At the r2SCAN meta-GGA level, MnZnGe2As4 (P222_1) shows a V/N of 23 A^3/atom. At the HSE06 hybrid DFT level, Ag2BaSnS4 (I-42m) shows a calculated smallest direct gap of 2.37 eV and a D_calc of 4.91 g/cm³. In the lab, Ag2BaSnS4 (orthorhombic, I222) shows a density of 5.022 g/cm³ (X-ray density). At the r2SCAN0 level, RbTlMg2F6 (Fm-3m) shows a ΔE_f of -3.4 eV/atom. According to r2SCAN+rVV10, CsMnVSe3 (Cmcm) has a V/N of 26 A^3/atom. At the r2SCAN+U level, AgFeV2O7 (P-1) shows a maximum local magnetic moment of 3.98 μ_B, a volume magnetization μ_0M of 0.00 T and a lowest energy among non-FM spin configurations, referenced to FM of -4 meV per magnetic atom. At the r2SCAN+U level, NiAcF6 (C2/m) (remark: the magnetic order is undecided) shows a maximum local magnetic moment of 0.90 μ_B, a volume magnetization μ_0M of 0.12 T and a lowest energy among non-FM spin configurations, referenced to FM of 0.0 meV per magnetic atom. According to r2SCANh, Ca2MgMoO6 (R3) has a V/N of 12 A^3/atom. At the r2SCAN+rVV10 level, Ba2Ca2As2O (I4/mmm) shows a calculated energy gap of 0.8 eV. At the r2SCAN+U level, ZnMnCrO4 (C2/c) shows a D_calc of 5.33 g/cm³ and an energy relative to competing phases of 10 meV atom⁻¹. Measurements on ZnMnCrO4 (I41/amd) find a density of 5180 kg/m³, or 5.18 g/cm³. According to HSE06 hybrid DFT, KLi2P (R-3m) has a calculated smallest direct gap of 1.32 eV. According to r2SCAN+rVV10, potassamide (P2_1/m) has a ΔE_f of -0.5 eV/atom. When it is measured, the formation enthalpy is -129 kJ/mol (298 K). At the HSE06 hybrid DFT level, LiBiS2 (R-3m) shows a calculated energy gap of 2.0 eV.